First-principles data

At the rigid-ion Morse (force field) level, scandium aluminate [R3] (R3 ordering, 62% unlike pairs) shows a B_0 of 232 GPa. As measured, ScAlO3 (orthorhombic perovskite, Pnma) has a bulk modulus of 232 GPa (298 K).

According to r2SCAN meta-GGA, cubic perovskite cesium lead bromide has a mean atomic volume of 42.0 Å3/atom. As measured, CsPbBr3 (Pm-3m) has a volume of 40.45 Å³/atom (diffraction).

According to PW91, B2 HfPt has a density of states N(E) averaged over approximately E_F ± 0.2 eV of 0.796 states/eV per atom and an average band velocity magnitude at E_F of 6.198 10⁵ m/s.

At the DFT (PBE) level, baddeleyite-type TiO2 [P21/c] (at 10 GPa) shows a mean atomic volume of 9.4 Å3/atom. Experiment gives TiO2 (P21/c) at ambient pressure a volume of 8.68 Å³/atom (diffraction).

At the DFT (PBEsol) level, AlInO6Sc2 [R3] (at 4 gigapascals) shows a static ε_r of 15.3.

At the DFT (PBE) level, GeSi2N4 [Pm] (+0.5% uniaxial strain along [010]) shows an a-axis length of 7.777 Å, a b of 2.999 Å, a c-axis lattice parameter of 7.808 Å, a calculated density of 3.879 g/cm³, an average nearest-neighbor distance of 1.758 Å and a minimum first-shell distance around Ge of 1.823 Å.

At the AM05 level, AsBi3 [Cm] (remark: doubtful) shows a density of states N(E) averaged over approximately E_F ± 0.2 eV of 0.071 states/eV per atom.

At the DFT-LDA level, BiCoZr [F-43m] shows a mean atomic volume of 18.7 Å3/atom.

At the rigid-ion Morse (force field) level, Ca2O6SiTi [P4/mmm] (+0.5% [110] uniaxial strain) shows a mean atomic volume of 10.6 Å3/atom. Measurements on unstrained Ca2O6SiTi (Fm-3m) find a volume of 10.17 Å³/atom (diffraction).

At the EAM (force field) level, AgAlCu2 [Imm2] (-0.8% [001] uniaxial strain) shows a strain-induced change in total energy of 0.118 meV atom⁻¹ and a stress along the uniaxial loading direction (positive for tension) of -0.319 GPa.

According to GLLB-SC, tantalum pentoxide [Cmmm] (at 7.5 gigapascals) has a calculated electronic band gap of 4.55 eV. Experimentally, Ta2O5 (phase not stated) at ambient pressure has a band gap of 4.2 eV (300 K).

At the MACE-MPA-0 (machine-learned potential) level, Mg3S2Se [Immm] shows a formation energy per atom of -1.36 eV atom⁻¹.

At the DFT (PBE) level, Mg3S4Zn [Pm-3m] (under biaxial strain of -0.75% in the (001) plane) shows a mean atomic volume of 17.7 Å3/atom.

At the DFT (PBE) level, HfSe8TiZr2 [I-42m] shows a calculated lowest direct band-gap energy E_dir of 0.286 eV.

At the PET-OMat-S (machine-learned potential) level, C4Hf3Ta [R-3m] shows a C44 of 198.7 GPa, an isotropic Poisson ratio (VRH) of 0.204, a polycrystalline P-wave velocity of 6.147 km s⁻¹, a S-wave velocity of the polycrystalline material of 3.747 km s⁻¹ and an elastic Debye temperature θ_D of 535.8 K.

At the DFT (PBE) level, HfZr3O8 [P-4m2] shows a calculated electronic band gap of 4.15 eV.